Simulation summary

[DFT-r2SCAN] WOF4 (P-1): calculated Eg = 4.91 eV
[r²SCAN+D3] red bronze Mo3KO9 (C2/m): calculated Eg = 0.73 eV
[revPBE] PbFeO4B (Pnma): calculated Eg = 0.68 eV
[PBE0] K2Si4O9 wadeite: calculated Eg = 7.35 eV
[DFT-HSE06] EuSe2 (I4/mcm), on the r2SCAN+rVV10 structure: calculated Eg = 0.52 eV
[B3LYP] InSmBa2Te5 (Cmc21), on the r2SCAN+rVV10 structure (remark: 4f levels left out): calculated Eg = 1.68 eV
[DD-RSH-CAM with spin-orbit coupling] Bi7O5F11 (C2), on the r2SCAN structure: calculated Eg = 5.98 eV [lab value: band gap = 4.05 eV (UV-vis diffuse reflectance)]
[r²SCAN+D3] CsCdAuS2 (Cmme): calculated Eg = 2.60 eV [lab value: CsCdAuS2 (orthorhombic): band gap = 3.06 eV]